{"compound": "orthorhombic CsSmGeSe4", "space_group": "P212121", "experiment": "a = 6.707, b = 7.067, c = 18.334 Å (298 K, diffraction, on the paper's own axes)", "method": "LAK", "lattice constant a [Å]": 6.920, "lattice constant b [Å]": 7.225, "lattice constant c [Å]": 18.565}
{"compound": "CdI2-type ZrSe2", "method": "B3LYP", "remark": "it relaxed far from the starting structure", "formation energy [eV/atom]": -1.6}
{"compound": "CaO", "experiment": "highest zone-centre phonon = 311 cm⁻¹", "method": "rev-vdW-DF2", "remark": "without LO-TO splitting", "highest zone-center phonon frequency [cm-1]": 277}
{"compound": "alpha-MnS", "experiment": "formation enthalpy = -205 kJ/mol (298 K)", "method": "vdW-DF-cx", "formation energy [eV/atom]": -0.6}
{"compound": "NdFeO3 perovskite", "experiment": "volume = 11.82 Å³/atom (293 K, diffraction)", "method": "r²SCAN+D4", "volume [Å³/atom]": 12}
{"compound": "monoclinic Ba6SbB3S12", "space_group": "P21/c", "system": "using the r2SCAN-rVV10 relaxed structure", "method": "r²SCANh", "calculated band gap [eV]": 3.4}
{"compound": "URu2Si2", "space_group": "I4/mmm", "method": "revPBE", "formation energy [eV/atom]": -0.7}
{"compound": "RbSc(SeO3)2", "space_group": "P63mc", "experiment": "a = 5.593, c = 12.233 Å (298 K, diffraction)", "method": "DFT-r2SCAN", "lattice constant c [Å]": 12.270}
{"compound": "Na2MoO4", "space_group": "Fd-3m", "experiment": "formation enthalpy = -1465 kJ/mol (298 K)", "method": "HSE06+D3", "formation energy [eV/atom]": -2.1}
{"compound": "rock-salt KI", "experiment": "bulk modulus = 12.2 GPa", "method": "vdW-DF3-opt2", "bulk modulus [GPa]": 14}
{"compound": "chalcopyrite AgGaTe2", "experiment": "a = 6.301, c = 11.96 Å (chalcopyrite, 298 K)", "method": "DFT-r2SCAN", "lattice constant a [Å]": 6.365, "lattice constant c [Å]": 12.123}
{"compound": "rhombohedral LuFe2O4", "space_group": "R-3m", "experiment": "volume = 12.34 Å³/atom (diffraction)", "method": "PBE+U", "volume [Å³/atom]": 13}
{"compound": "orthorhombic CsErZnTe3", "space_group": "Cmcm", "experiment": "volume = 35.01 Å³/atom (153 K, diffraction)", "method": "DFT-r2SCAN", "volume [Å³/atom]": 36}
{"compound": "orthorhombic NaOsO3", "space_group": "Pnma", "method": "revPBE+D3", "volume [Å³/atom]": 11}
{"compound": "orthorhombic Ru2Si3", "method": "vdW-DF-cx", "formation energy [eV/atom]": -0.6}
{"compound": "perovskite KTaO3", "experiment": "band gap = 3.6 eV (n-type)", "method": "DFT-HSE06", "calculated band gap [eV]": 3.6}
{"compound": "monoclinic Cs2CO3", "space_group": "P21/c", "experiment": "volume = 21.21 Å³/atom (diffraction)", "method": "PET-OMat (a learned potential that was trained on PBE), at its own relaxed structure and not DFT's", "volume [Å³/atom]": 23}
{"compound": "monoclinic Sm2Mn3Sb4S12", "space_group": "C2/m", "method": "DFT-HSE06", "remark": "in its own antiferromagnetic order; 4f moments left out", "net magnetic moment [μB/atom]": 0.0}
{"compound": "perovskite KMgF3", "experiment": "shear modulus = 48.86 GPa (perovskite, single crystal, 298 K, Hill average of single-crystal constants, ultrasonic pulse), Poisson's ratio = 0.234 (perovskite, single crystal, 298 K, Hill average of single-crystal constants, ultrasonic pulse), C11 = 138.5 GPa (298 K, ultrasonic pulse superposition), C12 = 44.1 GPa (298 K, ultrasonic pulse superposition)", "method": "rVV10", "isotropic shear modulus [GPa]": 47.1, "isotropic Young's modulus [GPa]": 117, "isotropic Poisson's ratio": 0.238, "elastic constant C11 [GPa]": 139, "elastic constant C12 [GPa]": 41.8, "elastic constant C13 [GPa]": 41.8}
{"compound": "half-Heusler HfPtSn", "experiment": "volume = 20.94 Å³/atom (diffraction)", "method": "LAK", "volume [Å³/atom]": 22}
{"compound": "Cd4As2I3", "space_group": "Pa-3", "experiment": "a = 12.993 Å (diffraction)", "method": "rVV10", "lattice constant a [Å]": 13.260}
{"compound": "iridarsenite (IrAs2)", "system": "structure relaxed at the r²SCAN level", "experiment": "optical gap = 1.0 eV (arsenopyrite type, powder, 298 K, approximate value, diffuse reflectance)", "method": "G0W0 and the Wannier-Mott model, for the lowest exciton, which may be dark or indirect", "remark": "estimated for the indirect exciton, with the direct one at 1.52 eV, and with the binding by the Wannier–Mott model", "calculated optical gap [eV]": 1.20}
{"compound": "tetragonal LuAu2", "space_group": "I4/mmm", "method": "r²SCAN+rVV10", "volume [Å³/atom]": 19}
{"compound": "Dy2S3", "space_group": "Pnma", "experiment": "volume = 21.38 Å³/atom (diffraction)", "method": "HSEsol", "volume [Å³/atom]": 21}